Ruddlesden-Popper dibarium stannate (space group I4/mmm) by r2SCAN meta-GGA → static dielectric constant ε_0 17.4
3R-calcium disilicide by r2SCAN+rVV10 → lowest principal plasma energy 1.89 eV, solar absorptivity of a planar surface 62 %, −ε_1/ε_2 at 633 nm 0.00, reflectivity at 633 nm 40 %
Cd2P3I (space group C2/c) by HSE06 hybrid DFT → computed band-gap energy 1.81 eV [experiment: band gap = 1.74 eV (powder)]
hexagonal SnNi3 by DFT (PBEsol) → ρ 9.86 g/cm^3, D(E_F) 0.52 per eV per atom
Cs2Sn2O3 (cesium tin oxide) (space group Pm-3m) by r2SCAN+rVV10 → effective mass of electrons 1.21 m₀
Pb3I4Br2 (space group R-3m) by rev-vdW-DF2 → enthalpy of formation -0.72 eV per atom
LiBCl4 (space group I-4) by DFT (PBEsol) → ρ 1.91 g/cm^3
double perovskite WZnCa2O6 by r2SCAN meta-GGA → average effective mass of the heavier carrier 2.81 m₀, mean effective mass ratio max(m_e*, m_h*)/min(m_e*, m_h*) 1.25
zinc carbodiimide (ZnCN2) (space group I-42d) by r2SCAN+rVV10 → total magnetic moment per atom 0.00 μB/atom
BiBaPo2Te (space group P2_1/m), wavelength: 633, thickness: 10 by r2SCAN meta-GGA → lowest principal plasma energy 0.12 eV, middle principal plasma frequency normalised by the highest 0.95, reflectivity at 633 nm 63 %, −ε_1/ε_2 at 633 nm 0.55, CIELAB lightness 83, red–green coordinate a* -3
wurtzite ZnSe (space group P63mc) by DFT-LDA → maximum longitudinal piezoelectric constant e_33 0.06 C/m2, maximum longitudinal piezoelectric coefficient d_33 0.8 pC/N, g_33,max 9.1 mV m/N, largest shear piezoelectric strain constant 1.7 pC/N, d_h 0.6 pC/N, maximum electromechanical coupling coefficient k_t² 0.0 %
Rb2NaYB2O6 (space group P-3m1) by HSE06 hybrid DFT (remark: without LO-TO splitting) → maximum zone-center phonon frequency (no LO-TO splitting) 1200 cm-1
La2Al2I (space group P63/mmc) by r2SCAN+rVV10 → current spin polarization P (majority minus minority) 0.0 %, rms group velocity of electrons at the Fermi energy 5.14 10⁵ m/s, lowest Drude plasma frequency in any crystal direction 1.31 eV, resistivity–mean free path product 30.2 10⁻¹⁶ Ω m², resistivity times electron mean free path along the axis where the product is smallest 21.8 10⁻¹⁶ Ω m², worst-axis ρλ product 136.9 10⁻¹⁶ Ω m²
SrAuP (strontium gold phosphide) (space group P6_3/mmc) by r2SCAN meta-GGA → total magnetic moment per atom 0.00 μB/atom
Bi4MgNb2O12 (bismuth magnesium niobium oxide) (space group Fmm2) by r2SCAN meta-GGA → enthalpy of formation -2.09 eV per atom
intermetallic Th2PaPt4 (space group P-1) by r2SCAN, from the Fermi surface → mean plasma frequency 2.27 eV
EuAl2O7B2 (space group R32) by DFT-LDA → inverse absorption coefficient α⁻¹ at 30.4 nm from time-dependent density functional theory 22.9 nm, inverse absorption coefficient α⁻¹ at 58.4 nm from time-dependent density functional theory 11.1 nm, 30.4 nm reflectivity calculated with time-dependent DFT 0.82 %, 58.4 nm reflectivity calculated with time-dependent DFT 5.0 %
Li4Cd3ZnP4 (lithium cadmium zinc phosphide) (space group I-42m) by r2SCAN meta-GGA → enthalpy of formation -0.59 eV per atom
PbSnS2 (lead tin sulfide) (space group R-3m) by r2SCAN meta-GGA → frequency of the softest optical mode at the Brillouin-zone center -58 cm-1, maximum zone-center phonon frequency without the nonanalytic correction 229 cm-1
intermetallic Na2SrPdBi4 (space group P4/nmm) by the learned potential PET-MAD, at its own relaxed structure and not DFT's → volume after relaxation with a machine learning potential 28.53 Å^3/atom, MLFF-predicted E_form after MLFF relaxation -0.521 eV per atom, formation energy with respect to competing phases, with relaxations and energies from the same ML interatomic potential 16 meV atom⁻¹
Bi3NaO4I2 (space group Amm2) by HSE06 hybrid DFT → computed band-gap energy 2.67 eV
rubidium fluoroborate (RbBF4) (space group F-43m) by r2SCAN+rVV10 → ρ 2.99 g/cm^3, E_hull (compound itself excluded from the hull) 42 meV atom⁻¹, cohesive energy per atom 5.02 eV per atom
NaNbTe2 (sodium niobium telluride) (space group P6_3/mmc) by r2SCAN+rVV10 → total magnetic moment per atom 0.00 μB/atom
Pt3Pb2Se2 (platinum lead selenide) (space group Pmmn) by r2SCAN+rVV10 → hyperbolic bandwidth 0.00 eV, chroma C* 2, CIELAB lightness 76, red–green coordinate a* -2, color coordinate b* 1, lowest principal plasma energy 2.33 eV